Calculated properties

When the silver iridium sulfide AgIrS2 (R-3m) is calculated with HSE, the static dielectric constant is 9.1.
When Be2SrSi2O7 (Pmn2_1) is calculated with r²SCAN, the static dielectric constant is 10.6.
When 8H-silicon carbide is calculated with r²SCAN, the static dielectric constant is 9.9. As measured, SiC (phase not stated) has a static permittivity of 9.7 (298 K).
When TaO2Br (tantalum dioxybromide) (Im-3) is calculated with r²SCAN, the static dielectric constant is 12.3.
We ran r²SCANh on YTiTaO6 (yttrium titanium tantalate) (P-3) and found that its static dielectric constant is 30.4. Measurements on YTiTaO6 (Pbcn) find a static permittivity of 22.1 (ceramic, at microwave frequency).
We ran r²SCAN on LiCaCuSiS4 (Pc) and found that its static dielectric constant is 9.2.
When VO2F (Cmc21) is calculated with r²SCAN+U, the static dielectric constant is 27.3.
When β-gallium(III) selenide (Cc) is calculated with r²SCANh, the static dielectric constant is 10.0.
We ran r²SCAN on LiVO3 (lithium metavanadate) (P2_1) and found that its static dielectric constant is 6.1. Experiment gives LiVO3 (C2/c) a static permittivity of 20 (single crystal, along c).
When the neodymium actinium beryllium oxide NdAc3Be4O10 (P1) is calculated with r²SCAN, the static dielectric constant is 30.7.
When PTeI (R3m) is calculated with HSE06+D3, the static dielectric constant is 53.6.
When TiGeWO6 (P1) is calculated with r²SCANh, the static dielectric constant is 46.7.
We ran r²SCAN+U on the titanium vanadium oxide TiV2O7 (P1) and found that its static dielectric constant is 66.5.
We ran r²SCAN on α-aluminum fluoride and found that its static dielectric constant is 4.8. In experiments on it, the static permittivity is 6.
When the cadmium zinc telluride CdZnTe2 (I-42d) is calculated with HSE06+D3, the static dielectric constant is 9.6.
When RbInTe2 (I4/mcm) is calculated with r²SCAN+rVV10, the static dielectric constant is 9.5.
When Lu2ZrO5 (Cmc21) is calculated with r²SCAN0, the static dielectric constant is 10.5.
We ran HSE06+D3 on WTe2 (tungsten ditelluride) (P6_3/mmc) and found that its static dielectric constant is 16.2.
When the thallium titanium fluoride Tl5TiF9 (Pmc2_1) is calculated with r²SCAN, the static dielectric constant is 22.6.
We ran r²SCAN0 on K2Hf3O6(O2) (P-1) and found that its static dielectric constant is 11.3.
When Ba2TiO4 (Fmm2) is calculated with r²SCAN, the static dielectric constant is 44.4.
When TiOTe (P2_13) is calculated with r²SCAN+U, the static dielectric constant is 46.9.
When AlScDy2TeSe5 (Cm) is calculated with r²SCAN+D4, the static dielectric constant is 21.9.
We ran r²SCAN on NbOF3 (Cc) and found that its static dielectric constant is 10.2.
We ran r²SCAN+rVV10 on BaSb2F12 (barium hexafluoroantimonate) (P-1) and found that its static dielectric constant is 5.8.
We ran r²SCAN+rVV10 on the sodium aluminum telluride NaAlTe2 (I4/mcm) and found that its static dielectric constant is 14.4.
When RbNbO3 (rubidium niobate) (R3m) is calculated with r²SCAN, the static dielectric constant is 19.8. Experimentally, RbNbO3 (Amm2) has a static permittivity of 76 (powder, 200 K, dielectric measurement).
When BaCa(O2)2 (P-1) is calculated with PBE0, the static dielectric constant is 14.2.
When NbTiBaKO6 (R3m) is calculated with r²SCAN, the static dielectric constant is 42.0.
When VBO4 (I-4) is calculated with GGA-PBEsol, the static dielectric constant is 7.4.
We ran r²SCANh on ReSn3In3Si2O9 (R3m) and found that its static dielectric constant is 20.5.
We ran r²SCANh on Si2C (disilicon carbide) (P4_32_12) and found that its static dielectric constant is 16.8.